| Crystal | Symmetry | Functional | Volume [Å³ per atom] | expt. |
|---|---|---|---|---|
| CrLaLi₃N₃ | R3̄, no. 148 | DFT-r2SCAN | 11 | - |
| calcium magnesium silicide | Pnma, no. 62 | DFT-r2SCAN | 23 | volume 22.93 Å³/atom (296 K, diffraction) |
| ClEu₂H₂I | P4/nmm, no. 129 | DFT-r2SCAN | 22 | - |
| Cs₃O₁₈Sb₅Zn₄ | C2/m, no. 12 | r2SCAN+rVV10 | 16 | - |
| Mg₂ScSi₂ | P4/mbm, no. 127 | DFT-PBE | 20 | - |
| CsCuHfSTe₂ | Cmcm, no. 63 | r2SCAN+rVV10 | 28 | - |
| CdCsS₃Y | R3m, no. 160 | DFT-r2SCAN | 28 | - |
| Li2PdO3 | C2/m | DFT-r2SCAN | 9 | - |
| Ni2In-type SrF2 | P63/mmc | DFT-r2SCAN | 14 | SrF2 (Fm-3m): volume 16.26 Å³/atom (diffraction) |
| N₃PW | C2/c, no. 15 | DFT-r2SCAN | 10 | - |
| As₂LaNa₃ | P3̄m1, no. 164 | DFT-r2SCAN | 24 | - |
| Ag₆Cs₁₂F₁₉ | P1, no. 1 | DFT-HSE06 | 24 | - |
| AgF₃Na | Cc, no. 9 | DFT-r2SCAN | 14 | - |
| CrFeO₇V | R3, no. 146 | PBE+U | 18 | - |
| C₉K | C2/m, no. 12 | r2SCAN+rVV10 | 12 | - |
| tin hypothiodiphosphate | P2₁/c, no. 14 | r2SCAN+rVV10 | 23 | volume 22.66 Å³/atom (diffraction) |
| CuMnP | P4/nmm, no. 129 | HSE06+D3 | 14 | - |
| skippenite (Bi₂Se₂Te) | R3̄m, no. 166 | HSE06+D3 | 29 | volume 29.43 Å³/atom (diffraction) |
| CRu₃Zr | Pm3̄m, no. 221 | DFT-r2SCAN | 14 | - |
| Au₃Cd | Pm3̄m, no. 221 | DFT-r2SCAN | 18 | Au3Cd (P4/mmm): volume 17.46 Å³/atom (diffraction) |
| F₆MgPo | R3̄, no. 148 | DFT-r2SCAN | 15 | - |
| B₆IrTa₃ | Pmm2, no. 25 | DFT-PBE | 10 | - |
| CrCuF₅ | C2/c, no. 15 | r2SCAN+U | 12 | - |
| (H3O)Na2(HF)2(HF2)F2 | C2/m | r2SCAN+rVV10 | 10 | - |
| Ca3Pt7B2 | R-3m | DFT-PBE | 17 | - |
| Rb2TiSe3 | Cmcm | DFT-PBE | 33 | - |
| boron iodide | P6₃/m, no. 176 | r2SCAN+D4 | 40 | volume 38.48 Å³/atom (diffraction) |
| Ni₄SeSi | I4/mmm, no. 139 | r2SCAN+rVV10 | 13 | - |
| KRhTe₂ | R3̄m, no. 166 | DFT-r2SCAN | 28 | - |
| AsLaPt | I4₁md, no. 109 | r2SCAN+rVV10 | 22 | - |
| CoCsP | P4/nmm, no. 129 | DFT-r2SCAN | 30 | - |
| Ag8O7 | I-4m2 | DFT-r2SCAN | 15 | - |